Computed values

pristine α-Al$_2$O$_3$(1$\bar{1}$02), surface O atom (bonded to 4 Al; 0.9 Å below the surface's top heavy atom; one of 10 alike) / PBEsol ΔSCF on r²SCAN+rVV10 geometries / vacuum-referenced O 1s core-level binding energy calibrated against one experimental peak: 536.48 eV / ΔE$_B$(O 1s) relative to the substrate line: 0.35 eV
aqueous hydrolysis of the silicon–nitrogen bond by H2O in silicon nitride modeled as the SiF$_3$-N(SiH$_3$)$_2$ cluster, in neat water with 3 additional explicit waters, associative route / LC-ωPBE-D3(BJ)/SMD//B3LYP-D4 (remark: this method missed its lab check; the change with temperature is unreliable; ωB97M-V's Si-N barriers are far below those from measured etch rates) / log10 of the Eyring rate constant per bond (s⁻¹) in pure water at 80 °C: 7.0 / log10 of the Eyring rate constant per bond (s⁻¹) in pure water at 160 °C: 6.8
the gas-phase reaction YCp2(iPr) → YCp2 + iPr / PBE0-D3(BJ) / Y-L bond length in the reactant (L = leaving ligand, bound through C): 2.368 Å / total Wiberg-Mayer bond order to the leaving ligand: 0.68 / inverse compliance constant of the breaking bond: 137 N/m / Bader charge of the leaving ligand in the reactant: -0.62 e / vertical bond dissociation energy, electronic energy only: 291 kJ mol⁻¹
gas-phase dissociative electron attachment e⁻ + SnMe3(vinyl) → SnMe2(vinyl)⁻ + CH3 / CCSD(T)//ωB97X-D3(BJ) (remark: not checked against measurements) / 0 K thermochemical limit for the reaction: 1.23 eV
Ru (space group P63/mmc), in compression along [2-1-10], other stresses relaxed / DFT (r2SCAN) (remark: past the first instability in r2SCAN) / change in volume when compressed to 14% strain: -5.9 % / change in volume when compressed to 15.3% strain: -5.3 % / change in volume when compressed to 16% strain: -4.5 % / change in volume when compressed to 16.2% strain: -4.2 % / change in volume when compressed to 16.5% strain: -3.6 % / change in volume when compressed to 17% strain: -2.5 %
zinc blende BP (space group F$\bar{4}$3m, No. 216), N$_{P}$ center, charge-neutral / DFT (PBEsol) / distance between N and its 4 nearest B neighbours: 1.70 Å / harmonic nitrogen–boron stretch constant for the 4 closest boron atoms: 3.5 eV/Å²
GaAs, Ge$_{As}$ center / DFT (r2SCAN) / number of unpaired electrons per defect of charge 0: 1 / number of unpaired electrons per defect of charge -1: 0.0 / μ_Ge in the PAW sphere at defect charge state q = 0: 0.07 Bohr magnetons
o-HfO$_2$ (Pca2₁, polar), film orientation (001), biaxial strain 0%, switching mode uniform, path via Pbcm with O through the cation planes / DFT (PBEsol) (remark: the same calculation in r2SCAN+rVV10 missed its lab check; real films switch at far lower fields) / ideal coercive field from the steepest point of the switching energy profile, forward: 18.1 MV/cm / homogeneous-switching coercive field from the path's steepest slope, backward: 18.1 MV/cm
bare Mo(110), C atom (bonded to H, 2 C and Mo, and to Mo of the surface; C-C 1.44 to 1.48 Å, C-Mo 2.40 Å, C-surface Mo 2.55 Å; one of 2 alike) of intact adsorbed Mo(C6H6)2, coverage 0.89 per nm² / r²SCAN+rVV10 (remark: partly dissociated, with a bond stretched by over 18%; at best metastable, as a reacted form is lower) / interatomic distance between bonded C and H atoms: 1.09 Å / z coordinate relative to the highest non-hydrogen atom of the slab without adsorbate: 2.7 Å
monoclinic Ga$_2$O$_3$, C$_{i}$ center, total magnetic moment 0 μB for q = 0 and 1 μB for q = -1, metastable configuration at q = 0 / r²SCAN + one-dimensional multiphonon theory with HSE06 coupling (remark: a lower electronic state was found; one vibration describes it poorly; the host also self-traps holes; other routes probably dominate; such values missed their lab check badly, and real capture can be far faster) / direct multiphonon-emission cross section for valence-band hole capture at 300 K, q = -1: 2.2e-18 cm²
diamond cubic Si (space group Fd-3m), Ta on Si's site, in its lowest form at each charge / DFT (r2SCAN) / triply degenerate eigenvalue of the elastic dipole tensor (q = -1, E$_F$ = E$_v$, > 0 for dilatation of the crystal): 5.5 eV
BPSG dielectric containing three boron and two phosphorus atoms per 14 silicon atoms (represented by Si$_{28}$B$_6$P$_4$O$_{75}$), reaction Si-O + NH3 → Si-NH2 + H-O of one molecule with one Si-O bond, attack at the Si of one SiO4 unit, 1.61 Å bond taken as typical, leaving O shared by 2 Si with a bridging angle of 139° / PBE0-D3(BJ) on r²SCAN+rVV10 geometries (remark: the glass is a bond-switching model; a higher saddle may lie on the way) / computed band gap E$_g$ at Γ for the transition structure: 7.32 eV
NiAl (310) surface (space group Pm$\bar{3}$m, No. 221), optimized 1×1 slab, 15.4 Å thick, cut between layers with spacing d = 0.90 Å, Ni + Al termination at both top and bottom / DFT (r2SCAN) (remark: r2SCAN probably overstates the clean faces' magnetism) / WF: 4.3 eV; vs observed: NiAl (CsCl structure (B2), Pm-3m): work function 4.81 eV ((110) face, photoemission low-energy cutoff)
the reaction cod* + O* → cyclo[CH2CH2CHCHCH2CHCHCH]* + OH* on Rh(211), cod: 1,5-cyclooctadiene / RPBE//rev-vdW-DF2 / E$_a$ relative to separately adsorbed reactants: 1.72 eV
hydroxylated m-ZrO$_2$($\bar{1}$11) with 4.5 bridging OH/nm², H2 adsorbed on a full inhibitor layer of (dimethylamino)trimethylsilane (bound by SiMe3(NMe2) + H* → SiC3H9* + C2H7N; 3.0 per nm²), 1.33 nm² periodic slab, gas held at 10 Pa / transition-state theory on ωB97M-V//r²SCAN+rVV10 (remark: r2SCAN+rVV10 missed its lab check on layers' densities and losses) / log10 of the equilibrium fractional coverage of the molecular (non-dissociated) precursor state at 250 °C, ignoring its reactions: -6.1
bare monoclinic WO$_3$(001) substrate, ordered monolayer of the alcohol C18H38O (R-OH → RO* + H*, R = octadecyl, H* on a surface anion), areal density 1.84 nm⁻², 1-molecule supercell / r²SCAN+rVV10 on rev-vdW-DF2 geometries (remark: this kind of calculation missed its lab check; such changes were mostly too negative; protons moved, so the layer isn't quite the equation's product) / surface-dipole contribution to the work function change on coating (vacuum-level step, no band bending): -1.19 eV
vacant O site in amorphous In–Zn oxide (In:Zn = 1:1), sample-averaged value / HISS + transition-state theory with r²SCAN prefactors (remark: a learned potential made the glass; not checked against measurements) / log10 of the defect diffusion coefficient in cm²/s at 100 °C, with the Fermi level at the CBM and trapping at charge 0: -20.8 / log10 of the defect diffusion coefficient in cm²/s at 200 °C, with the Fermi level at the CBM and trapping at charge 0: -16.7 / log10 of the defect diffusion coefficient in cm²/s at 300 °C, with the Fermi level at the CBM and trapping at charge 0: -14.1 / log10 of the defect diffusion coefficient in cm²/s at 400 °C, with the Fermi level at the CBM and trapping at charge 0: -12.3
reduced-density amorphous InGaZnO$_4$ (ρ = 5.24 g cm⁻³), Zn atom (bonded to 5 O; 3.99 Å from the defect) at an O vacancy (charge 0; the missing O was bonded to 2 In, 1 Ga and 1 Zn; nearest metals Ga at 1.6 Å, Zn at 1.7 Å, In at 2.5 Å, In at 3.2 Å and Ga at 3.8 Å) / DFT (r2SCAN) (remark: not checked against measurements; a learned potential made the glass; with the core hole its sign may differ) / initial-state Zn 1s core-level shift (CLS) from the mean Zn binding energy in the defect-free film: -0.28 eV / Zn 1s binding energy shift in the initial-state approximation, relative to the same atom without the defect: 0.05 eV
splitting of chemisorbed HCN into adsorbed CN and a hydrogen adatom on Si-terminated WSi$_2$(112) with the tetragonal structure / rev-vdW-DF2 (remark: this method missed its lab check; the surface itself rearranges) / E$_a$ from the adsorbed reactant: 1.32 eV
Ta$_2$Be (space group I4/mcm, No. 140) / DFT (r2SCAN) (remark: not checked against measurements) / (ħω_p,a)²: 16.3 eV² / cc component of the squared intraband plasma frequency, (ħω_p,cc)²: 23.9 eV²
ion-pair production in the gas phase (e + IrI(CO)$_2$ → CO⁺ + IrI(CO)⁻ + e) / PBE0-D3(BJ)//ωB97X-D3(BJ) (remark: not checked against measurements) / 0 K thermochemical limit for the reaction: 13.41 eV
clean (001) surface of C54-type TiSi$_2$, acetic acid adsorbed, simulation cell cross-section 1.57 nm² / rev-vdW-DF2//r²SCAN+rVV10 (remark: not checked against measurements; includes a rearrangement of the surface; the slab has a lower form) / non-dissociative adsorption energy (negative if bound): -2.06 eV
the reaction H2O* + I* → HI* + OH* on Si-terminated Mo3Si(110) / rev-vdW-DF2 (remark: not checked against measurements) / reaction energy with each species adsorbed separately: 0.70 eV
elementary step NO* → N* + O* over the silicon-terminated (10$\bar{1}$1) facet of hexagonal MoSi$_2$ / r²SCAN+rVV10//rev-vdW-DF2 (remark: the same calculation in rev-vdW-DF2 missed its lab check) / E$_a$ from the adsorbed reactant: 0.15 eV